Calculated properties

formula  space group  case  functional  remark  result  experiment
K4BaU3O12  Im-3m  Pu substituting for U, 1 in 6  HISS  doubtful  calculated width of the largest electronic gap close to E$_{F}$ 3.869 eV  -
kesterite CZTSe  -  Zr-on-Sn substitution, 1 in 5  r2SCAN+D3(BJ)-ATM  -  substitution energy -2.30 eV  -
Ba2SrAl2As4  C2/m  (010) surface, 6.2 Å film  DFT (PBEsol)  -  specific surface energy 0.86 J m-2  -
zinc metasilicate ilmenite  -  -  HSE06 hybrid DFT  -  lattice parameter along the a axis 4.744 Å; cell parameter along the c axis 13.81 Å  a = 4.746, c = 13.757 Å (ilmenite)
alpha-Sr$_{2}$VO$_{4}$  I4/mmm, No. 139  Mg-on-vanadium substitution, 1 in 5  r2SCAN meta-GGA  -  lattice parameter along the a axis 3.827 Å; cell parameter along the c axis 12.60 Å; mean dopant–neighbour distance over the 6 closest atoms 2.040 Å; ΔV$_{atom}$/V$_{atom}$ 0.875 %  -
(110) Ta$_{3}$Nb$_{4}$Mn surface  P4/mmm, No. 123  9.1 Å film  r2SCAN meta-GGA  doubtful: the cells may be in different spin or electronic states, so their differences needn't come from the stated change  specific surface energy 2.40 J m-2  -
Sc$_{6}$ReO$_{12}$  R$\bar{3}$, No. 148  -  HSE06 hybrid DFT  -  calculated width of the largest electronic gap close to E$_{F}$ 1.823 eV; calculated ε(lowest unoccupied) − ε(highest occupied) 1.587 eV; maximum site-projected spin moment 0.549 Bohr magnetons  -
YVGe  P4/nmm  (100) surface, 9.6 Å film  r2SCAN+D3(BJ)  doubtful  WF 3.50 eV  -
(11$\bar{2}$0) Ni$_{3}$Cu surface  R$\bar{3}$m, No. 166  3.7 Å film  HSE06 hybrid DFT  -  DOS within ~0.2 eV of E$_{F}$ 0.218 states/eV per atom; electron spin polarization in an energy window around E$_{F}$ -16.93 %; maximum site-projected spin moment 1.213 Bohr magnetons  -
LiGaSi$_{2}$O$_{6}$ clinopyroxene  C2/c, No. 15  -  r2SCAN meta-GGA  -  mean atomic volume 10.2 Å^3/atom  volume 10.13 Å³/atom (343 K, diffraction)
BaPdTe  I41md  -  r2SCAN meta-GGA  -  formation energy from the elements -1.35 eV per atom  -
(001) Zr$_{2}$VMnGe$_{2}$ surface  P$\bar{4}$m2, No. 115  14.1 Å film  r2SCAN meta-GGA  doubtful  WF 3.21 eV  -
Hf2PtSe4Te2  -  neutral Pt-on-Se antisite (site 3 of 4) in a sheet, 27-atom cell  HISS  doubtful  VBM depth below vacuum 5.47 eV  -
Ba$_{3}$LaFe$_{2}$O$_{9}$  P$\bar{3}$m1, No. 164  neutral Ba vacancy (9-fold site), 30-atom cell  DFT (PBEsol)  -  DOS within ~0.4 eV of E$_{F}$ 0.243 states/eV per atom; electron spin polarization in an energy window around E$_{F}$ -47.98 %; total spin magnetic moment of the cell 12 Bohr magnetons; maximum site-projected spin moment 2.204 Bohr magnetons  -
BaMo$_{6}$Te$_{8}$  R$\bar{3}$, No. 148  neutral Mo antisite on the Te site (3-fold site), 30-atom cell, from the pure elements  DFT-LDA  doubtful: it includes the strain energy of another functional's geometry  defect formation energy 3.97 eV  -
Cd$_{4}$ZnHgS$_{3}$Te$_{3}$  Cm, No. 8  -  Stillinger-Weber (force field)  -  bulk modulus 53 GPa  -
(010) In$_{2}$ZrF$_{6}$ surface  C2/m, No. 12  7.7 Å film  HSE06 hybrid DFT  -  calculated electronic band gap 4.25 eV  -
(110) ZrCuGa surface  F$\bar{4}$3m, No. 216  6.3 Å film  DFT-LDA  -  WF 4.23 eV  -
(11$\bar{2}$0) KScSe$_{2}$ surface  R3m, No. 160  9.8 Å film  r2SCAN meta-GGA  -  VBM depth below vacuum 4.52 eV  -
La$_{3}$CoSn  Pm$\bar{3}$m, No. 221  Cu-on-Co substitution, 1 in 8  HISS  -  DOS within ~0.4 eV of E$_{F}$ 0.454 states/eV per atom  -
(100) Cu$_{3}$Sn surface  I4/mmm, No. 139  3.8 Å film  r2SCAN+SOC  doubtful  DOS within ~0.2 eV of E$_{F}$ 0.414 states/eV per atom  -
La2ScIr4Sb3  C222  Cu substituting for Ir (site 1 of 3), 1 in 12  r2SCAN meta-GGA  -  substitution energy 0.30 eV  -
ordered Cd$_{0.25}$Hg$_{0.25}$Zn$_{0.5}$Se$_{0.125}$S$_{0.875}$  Pm, No. 6  -  r2SCAN meta-GGA  -  calculated electronic band gap 1.16 eV  -
ordered Zn$_{0.75}$Hg$_{0.25}$S  P6$_{3}$mc, No. 186  -  MACE-MPA-0 (machine-learned potential)  -  formation energy referenced to the P63mc phases of ZnS and HgS 11.49 meV/atom  -
LaYAl$_{2}$  P4/mmm, No. 123  Ga-on-Al substitution, 1 in 16  DFT (PBEsol)  -  substitution energy -0.40 eV  -
Pb$_{2}$CdS$_{2}$Se  I4/mmm, No. 139  -  HSE06 hybrid DFT  -  formation energy from the elements -0.58 eV per atom  -
(10$\bar{1}$0) CoIn$_{6}$Bi$_{2}$ surface  P$\bar{6}$2m, No. 189  13.8 Å film  DFT (PBEsol)  -  specific surface energy 0.42 J m-2  -
PbSn$_{3}$Se$_{4}$  Cmmm, No. 65  neutral O interstitial, 32-atom cell, from the pure elements  DFT (PBEsol)  -  defect formation energy -0.69 eV  -
Sc$_{4}$CS$_{3}$  Cmmm, No. 65  -  SG4  -  mean atomic volume 16.0 Å^3/atom  -
KIO2F2  Pca21  (100) surface, 4.1 Å film  SevenNet-l3i5 (machine-learned potential)  -  specific surface energy 0.16 J m-2  -
ScAg$_{2}$O$_{4}$  I4$_{1}$/a, No. 88  -  r2SCAN meta-GGA  -  formation energy from the elements -1.41 eV per atom  -
InCrO$_{3}$  R$\bar{3}$, No. 148  neutral In antisite on the Cr site, 40-atom cell, from the pure elements  r2SCAN+rVV10  -  defect formation energy 1.71 eV  -